hexagonal Cu₂Ba (P6/mmm), element: H / r2SCAN / average binding energy Eb of H in the voids of the host lattice 0.53 eV atom⁻¹ / volume increase of the H-filled structure relative to the unfilled host 25.9 % / incorporated H content x (atoms/f.u.) 4 / E_hull of the H-filled phase (that phase excluded from the hull) 9 meV/atom
hexagonal Mo₂VP₃ (P-6m2) / r2SCAN / K0 213 GPa
Sr2Co2O5 (Pmmm) / r2SCAN linear response, mean field / mean-field Néel temperature T_N from linear-response theory 1204 K
delafossite TaCuN₂ / PBE / computed energy band gap 0.5 eV; vs lab value: band gap 1.5 eV (delafossite, powder, diffuse reflectance)
ThOsPtSi2 (P4/nmm) / r2SCAN / K0 192 GPa
LiCuO (I4/mmm) / G0W0 with the Bethe-Salpeter equation (from r2SCAN) / lowest direct excitonic transition energy from G₀W₀ and the Bethe–Salpeter equation 2.06 eV / computed binding energy of the exciton associated with the optical gap 0.54 eV
monoclinic MoNbO₂F₄ (C2/m) / r2SCAN+U / mass per unit volume 3.80 g/cm^3
rhombohedral Co₃Fe₂ (R-3m) / r2SCAN / mass per unit volume 8.47 g/cm^3 / energy relative to the most stable decomposition products 28 meV/atom / cohesive energy (E_coh) 4.85 eV atom⁻¹ / density of states at the Fermi energy 0.50 per eV per atom